{"compound": "CMo₂", "space_group": "P3̄m1, No. 164", "method": "mBEEF", "V/N [Å³ per atom]": 12.3}
{"compound": "AuMnTiHf", "space_group": "P4mm, No. 99", "method": "PBEsol", "V/N [Å³ per atom]": 15.8}
{"compound": "ordered Si₀.₅Ge₀.₅", "space_group": "Amm2, No. 38", "method": "GFN1-xTB (tight binding)", "V/N [Å³ per atom]": 23.1}
{"compound": "hexagonal C40 TiSi₂", "method": "r²SCAN+rVV10", "V/N [Å³ per atom]": 13.9, "experimental value": "TiSi2 (Fddd): volume = 14.14 Å³/atom (diffraction)"}
{"compound": "Ti3Zn2Ga", "space_group": "P4/mmm", "method": "PBEsol", "V/N [Å³ per atom]": 14.9}
{"compound": "Mg3Y6AlIn2", "space_group": "Immm", "method": "r2SCAN", "V/N [Å³ per atom]": 26.0}
{"compound": "Ta₂P₃", "space_group": "P6̄m2, No. 187", "method": "vdW-DF", "V/N [Å³ per atom]": 17.8}
{"compound": "InAl7As5Bi3", "space_group": "R3m", "method": "PET-OMat-S+D3(BJ) (machine-learned potential)", "V/N [Å³ per atom]": 26.8}
{"compound": "AlTlZnS₃Te", "space_group": "P1, No. 1", "method": "r2SCAN", "V/N [Å³ per atom]": 25.5}
{"compound": "InGeSb", "space_group": "R3̄m, No. 166", "method": "SG4", "V/N [Å³ per atom]": 30.4}
{"compound": "Sc₂S₂Te", "space_group": "Immm, No. 71", "method": "PBEsol", "V/N [Å³ per atom]": 24.2}
{"compound": "Rh2ZnAl", "space_group": "Fm-3m", "method": "r2SCAN", "V/N [Å³ per atom]": 13.2}
{"compound": "SnIn₂STe₂", "space_group": "P3m1, No. 156", "method": "AM05", "V/N [Å³ per atom]": 27.7}
{"compound": "Pt₂HfTe₆", "space_group": "R3̄, No. 148", "method": "rev-vdW-DF2", "V/N [Å³ per atom]": 29.3}
{"compound": "BiNa₂Cs", "space_group": "Pmmn, No. 59", "system": "-1.5% [010] uniaxial strain", "method": "r2SCAN", "V/N [Å³ per atom]": 41.2}
{"compound": "GaCuMg₄", "space_group": "I422, No. 97", "system": "+1.5% biaxial strain parallel to (100)", "method": "PBEsol", "V/N [Å³ per atom]": 18.9}